[r2SCAN+SOC] W6PtAl (space group Pm-3, No. 200): V/N = 16 A^3/atom
[rev-vdW-DF2] NaLaHf2O6 (space group R3, No. 146): me* = 1.13 m_e
[N12] LaAgSSe (space group R-3m, No. 166): V/N = 25 A^3/atom
[PET-OMat-S (machine-learned potential)] TaWMo2As4 (space group Amm2, No. 38): min. optical phonon freq. at Γ (imag. as negative) = 79.78 cm⁻¹
[MACE-MPA-0 (machine-learned potential)] HfVF6 (space group Fm-3m, No. 225) (remark: without LO-TO splitting): highest optical phonon frequency at Γ = 649 cm⁻¹
[HSE06 hybrid DFT] MgS (magnesium monosulfide) (space group R3m, No. 160), using the MgSe cell parameters: calculated band gap = 3.8 eV
[SevenNet-0 (machine-learned potential)] CsCl-type RhIn (space group Pm-3m, No. 221), (001) biaxial strain, ε = -2%: V/N = 17 A^3/atom; vs experimental value: unstrained RhIn (Pm-3m): volume = 16.32 Å³/atom (diffraction)
[HSE06 hybrid DFT] BeZnTe2 (space group P-4m2, No. 115), under uniaxial strain of +0.75% in the [001] direction: calculated band gap = 2.5 eV
[r2SCAN+rVV10] Sc2LaNi (space group P4mm): ΔHf = -0.1 eV per atom
[MS1] Au2AgAl (space group P4/mmm, No. 123): density of states N(E) averaged over approximately EF ± 0.2 eV = 0.263 states/eV per atom
[rVV10] TiPtS4 (space group P-3m1, No. 164): compression modulus = 46 GPa
[r2SCAN meta-GGA] HfZr2PbO8 (space group I-42m), at 2.5 GPa: static relative permittivity = 62